Calculated properties

Bi substituting for Se in CuAl2AsSe2 [I-4m2] (1 in 10) was studied in AK13, where its net spin magnetisation per cell equals 1 Bohr magnetons and its maximum local spin moment equals 0.292 Bohr magnetons.
Ta7PbW8 [C2/m] (far pair) was studied in r2SCAN+SOC (remark: doubtful: it includes the strain energy of another functional's geometry), where its pair interaction energy E_int (negative values indicate attraction) equals -0.128 eV.
Within MS-PBEl, a neutral interstitial hydrogen atom (H(i)) in orthorhombic Ti5Ru6Al [#71] (24-atom cell) is found to have a density of electronic states g(E) within roughly 0.4 eV on either side of the Fermi level of 0.218 states/eV per atom.
Within rev-vdW-DF2, monoclinic PdInF6 [#12] (remark: doubtful: a missing or small moment may come from starting with too little spin, or none) is found to have a density of electronic states g(E) within roughly 0.4 eV on either side of the Fermi level of 0.409 states/eV per atom.
Within r2SCAN, the (001) surface of RhCo [P2/m] (18.9 Å film) is found to have a net magnetization of 1.39 μB per atom.
Within PET-MAD-S 1.6 (machine-learned potential), a neutral silver vacancy (VAg) (8-fold site) in tetragonal Ca2Ag3Ga4Al [#115] (30-atom cell, from the pure elements) is found to have an energy of formation of 1.23 eV.
rhombohedral Co2AgAl4(11-20) [#166] (7.0 Å film) was studied in EAM (force field), where its surface energy per unit area equals 1.28 J m-2.
Within r2SCAN, L10 VIr [P4/mmm] is found to have a lattice parameter along the a axis of 2.737 Å and a c-axis lattice parameter of 3.642 Å. Experiment gives VIr (P4/mmm) a = 2.748, c = 3.651 Å (diffraction).
Substitutional tungsten on the titanium site (WTi) in monoclinic TiPd2Au4 [#12] (1 in 4) was studied in HSE06, where its energy of substitution equals 2.94 eV.
Within HSE06, the (001) surface of CoTeO3 [Pnma] (5.3 Å film) (remark: not the ground state) is found to have an average distance from each atom to its closest neighbor of 1.890 Å, a slab thickness between the outermost nuclei of 4.444 Å and a minimum interatomic distance of 1.872 Å.
Within PET-OMat-S (machine-learned potential), trigonal Mo3MnGa2C2 [#156] is found to have a C44 of 114.7 GPa, a Poisson's ratio (Voigt–Reuss–Hill average) of 0.269, a polycrystalline longitudinal sound velocity of 5.867 km/s, a polycrystalline transverse sound velocity of 3.299 km/s and a Debye temperature (elastic) of 466.4 K.
A neutral silver vacancy (VAg) in tetragonal Hf2AgZn2 [#127] (30-atom cell) was studied in r2SCAN, where its average outward relaxation of the first-neighbor shell around the defect equals -0.079 Å and its maximum host-atom displacement Δr_max equals 0.111 Å.
Within rev-vdW-DF2, orthorhombic ordered Bi2Te0.5S2.5 [#31] is found to have a formation enthalpy of -0.41 eV per atom.
Within PET-OMat-S+D3(BJ) (machine-learned potential), an atomically thin sheet of 4H-AgI (3 layers) is found to have an energy of cleavage of 0.28 J m-2.
Within r2SCAN+rVV10, Y substituting for La in a sheet of LaFI2 (1 in 9) is found to have an electron affinity (EA) of 3.69 eV.
Within r2SCAN, substitutional tantalum on the calcium site (TaCa) in lakargiite (CaZrO3) (1 in 8) is found to have a lattice parameter along the a axis of 5.761 Å, a b-axis length of 8.039 Å, a c-axis lattice parameter of 5.533 Å and a per-atom volume change ΔV/V0 of -0.674 %.